Calculated properties

Compound, Space group, Functional, Volume [Å3/atom], experiment
K₂ZnSn₂Se₆, "P4/ncc, tetragonal", vdW-DF3-opt2, 29.5, "volume 29.55 Å³/atom (293 K, diffraction)"